When K3 P1 S2 Se2 in Fmm2 is calculated with PET-OMAD-S (machine-learned potential), the VRH shear modulus G is 8.10 GPa and the VRH-averaged elastic modulus E is 21.09 GPa.
We ran PBEsol on Bi1 O6 Ru1 Sc2 in R3 (-1.5% biaxial strain parallel to (0001)) (remark: doubtful: the smearing may have much effect on the result) and found that its net magnetization is 0.10 μB per atom.
When Au1 Ge1 Li2 in F4̄3m is calculated with r²SCAN, the average DOS within approximately ±0.2 eV of the Fermi level is 0.250 states/eV per atom and the average band velocity magnitude at E_F is 10.04 10⁵ m/s.
When CaAu5 in F-43m (-2% biaxial strain in the (111) plane) is calculated with PBEsol, the cell volume per atom is 18.8 Å³ per atom.
We ran HSE06@PBE on δ-GaSe in P63mc (+2.4% biaxial strain in the (0001) plane, other dimensions held) and found that its calculated bandgap energy is 1.05 eV. Experiment gives GaSe (P63mc) a band gap of 2.3 eV (film, 3 layers, 77 K, scanning tunnelling spectroscopy).
We ran LDA (VWN) on Al2 Ni1 Ru1 in P4/mmm (-1% biaxial strain parallel to (110)) and found that its calculated bandgap energy is 0.00 eV.
We ran AM05 on ordered MgSe₀.₅Te₀.₅ in R3m and found that its lowest zone-center optical phonon frequency (negative if imaginary) is 46.02 cm-1.
We ran HSE06 on ordered GaAs₀.₇₅P₀.₂₅ in P4̄3m (lattice parameters set to Al₄As₃P values) and found that its calculated direct gap E_g,dir is 1.414 eV. Experimentally, GaAs0.75P0.25 (alloy, F-43m) has a band gap of 1.72 eV (film, photoluminescence).
When Se3 W1 in P4/ncc is calculated with LDA (remark: doubtful: it includes the strain energy of another functional's geometry), the E_f is -0.04 eV atom⁻¹.
When Al1 Ca1 Li1 P2 in Pmmm (-1.5% biaxial strain parallel to (001)) is calculated with PBE, the cell volume per atom is 23.9 Å³ per atom.
When Al1 As1 In2 P2 in I4̄m2 is calculated with PBEsol, the CBM effective mass is 0.08 m_0.
We ran PBE on defect chalcopyrite CdGa2Se4 in I-4 and found that its CBM effective mass is 0.14 m_0. In the lab, it shows an electron mass of 0.14 m_e (single crystal, 13 K, analysis of measured exciton spectra).
When Cu1 K5 S3 in P6̄2m (lattice parameters set to K₅NaS₃ values) is calculated with PBEsol+D3(BJ), the calculated direct gap E_g,dir is 0.625 eV.
When As1 Ba1 Fe2 P1 in I4mm is calculated with SCAN, the cell volume per atom is 18.4 Å³ per atom.
When ordered Ge₀.₀₆₂₅Si₀.₉₃₇₅ in Amm2 is calculated with AM05 (remark: doubtful: it includes the strain energy of another functional's geometry), the E_f is 0.01 eV atom⁻¹.
When In1 Sb1 Se2 Te1 in R3m is calculated with optB88-vdW, the cell volume per atom is 29.8 Å³ per atom.
We ran PBE+D3 on Rb2IBr in P4/mmm and found that its cell volume per atom is 41.4 Å³ per atom.
We ran SCAN on Al1 As5 Ga6 P2 in R3m (under uniaxial strain of +2% in the [0001] direction) and found that its hole conductivity effective mass (directional harmonic mean) is 0.153 m_0, its strain energy per atom is 4.386 meV per atom and its uniaxial stress (+ tensile, − compressive) is 2.959 GPa.
We ran PET-OMAD-S (machine-learned potential) on Ga4 Se7 Sn1 in Pc (+1% strain along the [001] axis, no transverse cell relaxation) and found that its strain energy per atom is 0.443 meV per atom and its uniaxial stress (+ tensile, − compressive) is 0.537 GPa.
When Na1 O4 Zn1 in P2/m (under uniaxial strain of +0.75% in the [010] direction) is calculated with LDA, the cell volume per atom is 10.2 Å³ per atom.
We ran RPBE on a two-dimensional structure of Mo2 S6 Ti1 and found that its average DOS within approximately ±0.2 eV of the Fermi level is 0.227 states/eV per atom.
When GeSi5N8 in F-43m is calculated with HSE06@PBE, the calculated bandgap energy is 4.82 eV.
We ran r²SCAN on B1 C3 Mo6 in Amm2 and found that its cell volume per atom is 11.1 Å³ per atom.
When As1 Br1 Hg2 in R3m is calculated with PBE+D3(BJ), the crystallographic density D_x is 7.256 g/cm^3, the average nearest-neighbor distance ⟨d_NN⟩ is 2.660 Å, the unit-cell parameter a is 4.496 Å, the c lattice constant is 21.81 Å and the ⟨d_NN⟩ (Br site, 4-fold coordination) is 3.011 Å.
We ran PBEsol on B2 AuZn in Pm-3m and found that its unit-cell parameter a is 3.124 Å, its crystallographic density D_x is 14.29 g/cm^3 and its average nearest-neighbor distance ⟨d_NN⟩ is 2.705 Å. Experimentally, AuZn (Pm-3m) has a = 3.152 Å (CsCl type (B2)).
When NaLiSb2F12 in R-3m is calculated with PBEsol (remark: doubtful), the hole conductivity effective mass (directional harmonic mean) is 4.264 m_0.
When Mo5 N6 W1 in C2/m is calculated with WC, the average DOS within approximately ±0.4 eV of the Fermi level is 0.483 states/eV per atom.
We ran r²SCAN on ordered In₀.₇₅Al₀.₂₅Sb in Cm (+3% biaxial strain parallel to (010)) and found that its mean in-plane stress σ_∥ (positive = tensile) is 2.562 GPa.
We ran PBEsol on hexagonal La₂O₃ in P3̄m1 (+3% biaxial (0001) strain at constant perpendicular cell length) and found that its static relative permittivity is 39.8. Experiment gives unstrained La2O3 (P-3m1) a static permittivity of 30 (approximate value).
We ran PET-MAD-S 1.6 (machine-learned potential) on TlAlAs2 in P4/mmm (at 4.5 GPa) and found that its cell volume per atom is 20.8 Å³ per atom.
We ran PBE on Bi1 P1 Pb1 Sn1 in R3m (at 2 gigapascals) and found that its change in cell volume is -7.662 %.
When Ba1 Se3 in P4̄2₁m (+1.5% biaxial strain parallel to (001)) is calculated with r²SCAN, the strain energy per atom is 2.875 meV per atom and the mean in-plane stress σ_∥ (positive = tensile) is 1.089 GPa.